{"formula": "β-CdP2", "xc": "HSE06", "calculated smallest direct gap [eV]": 2.30, "measured": "band gap 2.02 eV (single crystal, 293 K)"}
{"formula": "Al2S3", "sg": "Cmc21", "xc": "HSE06", "calculated smallest direct gap [eV]": 4.64, "mass density [g/cm^3]": 2.22, "energy relative to the most stable decomposition products [meV/atom]": 17, "measured": "Al2S3 (wurtzite, P63mc): density 2.55 g/cm³; Al2S3 (α, P61): band gap 4.1 eV (300 K)"}
{"formula": "Sn2GeI6", "sg": "R-3", "xc": "HSE06", "calculated smallest direct gap [eV]": 2.44}
{"formula": "KNbO2", "sg": "P6_3/mmc, no. 194", "xc": "HSE06", "calculated smallest direct gap [eV]": 2.30, "calculated band gap including spin-orbit coupling [eV]": 1.80, "mass density [g/cm^3]": 5.44, "energy relative to the most stable decomposition products [meV/atom]": 57}
{"formula": "LiMgBN2", "sg": "I-4m2, no. 119", "xc": "rev-vdW-DF2", "calculated smallest direct gap [eV]": 3.38}
{"formula": "Cu3SiTe3", "sg": "P-31m, no. 162", "xc": "HSE06", "calculated smallest direct gap [eV]": 0.36}
{"formula": "LiMgAuAl2O5", "sg": "P21/m", "xc": "HSE06", "calculated smallest direct gap [eV]": 2.54, "calculated band gap including spin-orbit coupling [eV]": 2.39}
{"formula": "spinel Cu2GeO4", "sg": "I41/amd", "xc": "r2SCAN+U", "calculated smallest direct gap [eV]": 2.36}
{"formula": "Ca7(CN2)3F8", "sg": "R-3m, no. 166", "xc": "r2SCANh", "calculated smallest direct gap [eV]": 5.23, "energy relative to the most stable decomposition products [meV/atom]": 10}
{"formula": "SrGd2O4", "sg": "Pnma, no. 62", "xc": "HSE06", "calculated smallest direct gap [eV]": 5.07}
{"formula": "Zn2SiO4-II", "xc": "r²SCAN", "calculated smallest direct gap [eV]": 3.49, "measured": "Zn2SiO4 (willemite, R-3): band gap 5.4 eV"}
{"formula": "Rb2Sn2O3", "sg": "R-3m, no. 166", "xc": "HSE06", "calculated smallest direct gap [eV]": 1.64}
{"formula": "Cs9Sc(BO3)4", "sg": "C2, no. 5", "xc": "r²SCAN", "calculated smallest direct gap [eV]": 2.47}
{"formula": "Sr2NiH6", "sg": "Cmce, no. 64", "xc": "r²SCAN", "calculated smallest direct gap [eV]": 1.03}
{"formula": "K3VO4", "sg": "Pnma, no. 62", "xc": "HSE06", "calculated smallest direct gap [eV]": 5.72}
{"formula": "MgInGaTe2Se2", "sg": "P1, no. 1", "xc": "HSE06", "calculated smallest direct gap [eV]": 2.07}